DFT results

Ge4 Ni5 Pd3 [No. 6], substitutional Zn on the Pd site (site 1 of 3), 1 in 6 by PBEsol -> density of states within about 0.4 eV of the Fermi energy 0.472 states/eV per atom
TlSe-type InGaTe$_2$, substitutional Se on the Ga site, 1 in 8 by HSE06 -> calculated ε(lowest unoccupied) − ε(highest occupied) 0.000 eV
Ga2BAs2Sb [Imm2], (100) surface, 5.8 Å film by r2SCAN -> surface energy per unit area 0.8 J m⁻²
Al3 Pt1 Ru2 [No. 65] by PET-OMat-S (machine-learned potential) -> bulk modulus B$_0$ 195 GPa
Br1 H2 Lu1 [No. 166], sheet, 2 layers by HSEsol -> EA 2.9 eV
Ga4 Pd4 Y3 [No. 12] by HISS -> density of states within about 0.4 eV of the Fermi energy 0.411 states/eV per atom
Mg3Gd [Fm-3m], (110) surface, 5.1 Å film by optB86b-vdW+U+SOC (remark: not the ground state; doubtful: it includes the strain energy of another functional's geometry) -> surface energy per unit area 0.9 J m⁻²
Ru2 V1 Zn1 [No. 123], substitutional Hf on the vanadium site, 12.5% Hf by r2SCAN -> density of states within about 0.4 eV of the Fermi energy 0.692 states/eV per atom
Cr2 Fe1 Se4 [No. 12], (010)-oriented surface, 9.0 Å film by r2SCAN -> average nearest-neighbor distance 2.443 Å, separation of the film's two opposite outermost atomic planes 7.709 Å, smallest interatomic separation 2.403 Å
Nb5Pt [Cmmm] by PBEsol -> density of states within about 0.4 eV of the Fermi energy 0.855 states/eV per atom
Au4 Cu1 Mg2 Sn1 [No. 166] by PET-OMat-S (machine-learned potential) -> C$_{11}$ 137.7 GPa, C$_{12}$ 76.37 GPa, C$_{13}$ 64.11 GPa, C$_{33}$ 103.4 GPa, C$_{44}$ 12.44 GPa
Al2 C2 Nb1 Zr3 [No. 156], neutral antisite Zr on the Nb sublattice, 32-atom cell, from the pure elements by HSE06 (remark: doubtful: it includes the strain energy of another functional's geometry) -> energy of formation -0.4 eV
Cr1 Ru2 [No. 62], (010)-oriented surface, 6.0 Å film by PBEsol -> surface energy per unit area 3.1 J m⁻²
orthorhombic barium titanium oxide, substitutional Au on the Ti site, 1 in 6 by HSE06 (remark: doubtful) -> calculated widest band gap in the vicinity of the Fermi level 1.790 eV [measured: undoped BaTiO3 (tetragonal, P4mm): band gap = 3.3 eV]
ZnSiO$_3$ (zinc metasilicate) [No. 72], substitutional Sb on the Si site, 1 in 12 by HISS -> calculated widest band gap in the vicinity of the Fermi level 2.760 eV, calculated ε(lowest unoccupied) − ε(highest occupied) 2.569 eV, net μ$_{spin}$ per cell 1 Bohr magnetons, largest single-site spin moment (m$_{max}$) 0.200 Bohr magnetons
Ga1 Hf1 Pt6 [No. 123], neutral Hf-site vacancy, 32-atom cell by HSE06 -> density of states within about 0.4 eV of the Fermi energy 0.495 states/eV per atom
C1 Rh1 Ta2 [No. 166] by r2SCAN+SOC -> density of states within about 0.4 eV of the Fermi energy 0.493 states/eV per atom
InGa4P4As [R3m], (11-20) surface, 7.9 Å film by r2SCAN+rVV10 -> EA 4.0 eV
Hf3 Si2 [No. 127], (100)-oriented surface, 7.0 Å film by BEEF-vdW -> E$_{vac}$ − E$_F$ 4.1 eV
TaSe$_2$ (tantalum diselenide) [No. 166], sheet, 2 layers by r2SCAN+D3(BJ) -> E$_{vac}$ − E$_F$ 4.8 eV [measured: TaSe2 (P63/mmc): work function = 5.5 eV (film, 4 layers, in-situ ultraviolet photoemission)]
BaAlGa3O7 [P63] by HSE06 -> shear modulus (VRH average) 76.87 GPa, VRH Young's modulus 197.4 GPa, energy of mixing ΔE$_{mix}$ (reference states: BaGa$_4$O$_7$ and BaAl$_4$O$_7$, both in space group P63/m) -6.313 meV/atom, Poisson's ratio from the Hill-averaged bulk and shear moduli 0.284, longitudinal acoustic velocity (polycrystalline average) 6.863 km/s, transverse elastic wave velocity in the polycrystal 3.769 km/s
N4 Ta1 Ti4 [No. 87], (100)-oriented surface, 13.3 Å film by r2SCAN+D3(BJ)-ATM+SOC -> density of states within about 0.2 eV of the Fermi energy 0.461 states/eV per atom
Ge1 V7 [No. 200] by PBEsol -> density of states within about 0.4 eV of the Fermi energy 1.020 states/eV per atom
Au1 In2 Ti1 [No. 123], neutral Au-site vacancy, 32-atom cell by v2-sregTM -> density of states within about 0.4 eV of the Fermi energy 0.602 states/eV per atom